Computed values

At the PBEsol+D3(BJ) level, InN (indium nitride) shows a cell volume per atom of 16 Å³ per atom. Measurements on it find a volume of 15.39 Å³/atom (diffraction).
According to PBE+D3(BJ), NaGaS2 [No. 187] has a cell volume per atom of 24 Å³ per atom.
According to DFT (PBE), Ta5TiC2N4 [Cm] has a cell volume per atom of 12 Å³ per atom.
According to DFT-LDA, Li2PtPdZn4 [No. 166] (ε_[11-20] = -2%, uniaxial) has a cell volume per atom of 13 Å³ per atom.
At the MACE-MPA-0 (machine-learned potential) level, defect chalcopyrite zinc indium selenide shows a cell volume per atom of 29 Å³ per atom. Experiment gives it a volume of 26.60 Å³/atom (diffraction).
According to PET-OMAD-S (machine-learned potential), Pt6GaSb [No. 123] has a cell volume per atom of 16 Å³ per atom.
According to PBE+D3(BJ), Cu4C2N3F3 [No. 189] has a cell volume per atom of 13 Å³ per atom.
According to DFT (PBE), ScGe2TaO6 [Fm-3m] (at 3 GPa) has a cell volume per atom of 13 Å³ per atom.